compound  symmetry  case  method  volume [Å³ per atom]  experiment
O3-NaCoO₂  R3̄m, No. 166  uniaxial strain ε = -3% along [0001]  GGA-PBEsol  9.1  -
2H-WSe₂  -  ε_biax = -1.5% in the (0001) plane  GFN1-xTB (tight binding)  18.4  unstrained WSe2 (P63/mmc): volume = 20.26 Å³/atom (diffraction)
monoclinic GeSi₂O₆  C2, No. 5  -  GGA-PBEsol  13.0  -
tetragonal PtMn  P4/mmm, No. 123  optimized at 10 GPa starting from Cmmm  GGA-PBEsol  13.7  PtMn (P4/mmm) at ambient pressure: volume = 13.79 Å³/atom (diffraction)
orthorhombic VWN₂  Imm2, No. 44  ε_biax = +1% in the (010) plane  PET-OMAD-S (machine-learned potential)  9.4  -
tetragonal GeWO₅  I4mm, No. 107  -  GGA-PBE  16.4  -
rhombohedral ordered Mg₀.₅Cd₀.₅SnO₃  R3, No. 146  ε_biax = +1% in the (0001) plane  SevenNet-l3i5 (machine-learned potential)  12.7  -
rhombohedral Ba₂HgB₂O₆  R3̄m, No. 166  P = 2.5 GPa  GGA-PBE  14.2  -
tetragonal Na₄MgAu  I422, No. 97  ε_biax = -1.5% in the (110) plane  GGA-PBEsol  27.0  -
zinc-blende GaP  F-43m  -  r2SCAN meta-GGA  20.6  volume = 20.24 Å³/atom (diffraction)
hexagonal Sc₂AlP₃  P6̄m2, No. 187  -  MACE-MPA-0 (machine-learned potential)  18.2  -
Sr2TiFeO6  P4/mmm  -  GGA-PBEsol  11.2  -